{"compound": "BVO4", "space_group": "I-4, no. 82", "system": "fluorine dopant on an oxygen site (F_O), substituted fraction x = 1/16", "method": "TPSS", "net spin magnetization integrated over the cell [μB]": 1, "maximum atom-resolved spin moment [μB]": 0.670}
{"compound": "platinum(II) sulfide (PtS)", "system": "(101) thin film, thickness t ≈ 9 Å", "method": "HSE06@PBE", "theoretical minimum direct band gap [eV]": 1.389}
{"compound": "(11-20) ordered In0.5Ga0.5P0.5Sb0.5 surface", "space_group": "P3m1, no. 156", "system": "t_film = 4.2 Å", "method": "DFT-PBEsol", "E_vac − E_CBM [eV]": 3.75}
{"compound": "TaS2", "system": "I substituting for S in a sheet, 1 in 24", "method": "RPBE", "remark": "doubtful", "work function φ [eV]": 5.77}
{"compound": "ordered CdS0.75Se0.25", "space_group": "P3m1, no. 156", "system": "phosphorus dopant on a selenium site (PSe), x_P = 25%", "method": "r2SCAN+rVV10", "remark": "doubtful: the moment doesn't fit the electron count, so bands are partly filled on this k-mesh", "net spin magnetization integrated over the cell [μB]": 0.771, "maximum atom-resolved spin moment [μB]": 0.195}
{"compound": "cesium iron arsenide (CsFe2As2)", "space_group": "I4/mmm, no. 139", "system": "(101) facet, t_film = 7.2 Å", "method": "MACE-MPA-0 (machine-learned potential)", "E_surf [J/m2]": 0.53}
{"compound": "(11-20) ordered Hg0.5Zn0.5Se0.5Te0.5 surface", "space_group": "R3m, no. 160", "system": "t_film = 6.6 Å", "method": "hybrid DFT (HSE06)", "ionization potential (IP) [eV]": 5.81}
{"compound": "(100) ordered GaAs0.2Sb0.8 surface", "space_group": "I-4, no. 82", "system": "t_film = 4.8 Å", "method": "DFT-PBEsol", "work function φ [eV]": 4.32}
{"compound": "BiNbO4", "space_group": "P2/c", "method": "DFT-PBE", "total (electronic + ionic) dielectric constant": 62.9, "experiment": "BiNbO4 (Pnna): static permittivity 42 (with 0.75 wt% of V₂O₅ added, by microwave dielectric measurement, on a polycrystal over 94% dense)"}
{"compound": "hexagonal gallium telluride", "space_group": "P6_3/mmc, no. 194", "system": "2D slab, 2 monolayers", "method": "PBE+D3(BJ)", "E_vac − E_CBM [eV]": 4.08}
{"compound": "(11-20) ordered MgS0.5Se0.5 surface", "space_group": "P3m1, no. 156", "system": "t_film = 8.3 Å", "method": "HSE06@PBE", "ionization potential (IP) [eV]": 7.05}
{"compound": "HfZrGe2O8", "space_group": "I-4", "system": "Bi substituting for Ge (site 2 of 2), 1 in 4", "method": "DFT-PBE", "substitutional energy [eV]": 3.47}
{"compound": "In3Al2GaP3As3", "space_group": "P31m", "method": "PBE+D3(BJ)", "mean atomic volume [Å^3/atom]": 24.1}
{"compound": "scandium copper gallium oxide (ScCu2GaO4)", "space_group": "P-3m1, no. 164", "system": "(11-20) facet, t_film = 6.2 Å", "method": "r2SCAN+D3(BJ)", "E_vac − E_CBM [eV]": 3.12}
{"compound": "Zr4C3N", "space_group": "R-3m, no. 166", "method": "DFT (LDA)", "remark": "doubtful: it includes the strain energy of another functional's geometry", "E_f [eV per atom]": -1.28}
{"compound": "tantalum manganese silicide (TaMnSi4)", "space_group": "C2/m, no. 12", "method": "PET-OMat-S (machine-learned potential)", "bulk modulus B0 [GPa]": 175}
{"compound": "PbSeO3", "space_group": "P21/m", "system": "sheet, 1 layer", "method": "vdW-DF2", "E_f [eV per atom]": -0.80}
{"compound": "ordered Si2.5Ge0.5C2", "space_group": "Cm, no. 8", "system": "neutral vacancy on the carbon sublattice (VC) (site 1 of 2), 30-atom supercell", "method": "DFT (r2SCAN)", "mean outward displacement of first-shell atoms from the defect site [Å]": -0.119, "largest host-atom relaxation distance [Å]": 0.512}
{"compound": "ordered Sn0.5Si0.25Ge0.25O2", "space_group": "I-4, no. 82", "method": "SevenNet-0+D3(BJ) (machine-learned potential)", "E_f [eV per atom]": -1.93}
{"compound": "SnPt3S2Se6", "space_group": "P3m1", "system": "Cl substituting for Se (site 6 of 6), 16.7% Cl", "method": "r2SCAN+D3(BJ)", "remark": "doubtful", "DOS near EF (about ±0.4 eV) [states/eV per atom]": 0.302}
{"compound": "WMoS4", "space_group": "Cm", "system": "sheet, 1 layer", "method": "DFT (LDA)", "ionization potential (IP) [eV]": 6.02}
{"compound": "AgMg2GaSe2S2", "space_group": "Pmn2_1, no. 31", "method": "DFT-PBEsol", "E_f [eV per atom]": -0.89}
{"compound": "lead cadmium telluride (PbCdTe2)", "space_group": "R-3m, no. 166", "system": "neutral vacancy on the cadmium sublattice (VCd), 28 atoms per supercell, pure elements as reference", "method": "DFT-PBE", "formation energy [eV]": 1.27}
{"compound": "Hf2TiCN2", "space_group": "P-3m1, no. 164", "system": "tin dopant on a titanium site (SnTi), substituted fraction x = 1/4", "method": "revTPSS", "DOS near EF (about ±0.4 eV) [states/eV per atom]": 0.350}